Simulation summary

| crystal | symmetry | system | method | remark | result | measured |
|---|---|---|---|---|---|---|
| Pt2ReGa | Fm-3m | - | SevenNet-0 (machine-learned potential) | without LO-TO splitting | highest zone-center phonon frequency 81 cm-1 | - |
| Zn2SSe | P6_3mc | (0001)-plane biaxial strain: +1% | HSE06@PBE | - | calculated smallest direct gap 2.354 eV | - |
| indium lead telluride InPb4Te5 | I4/mmm | -1% strain applied along the [100] axis | MACE-MPA-0 (machine-learned potential) | - | volume 34.5 Å³/atom | - |
| B1 SrTe | - | - | HSE06 | - | calculated smallest direct gap 3.062 eV | smallest direct gap 3.6 eV (optical spectroscopy) |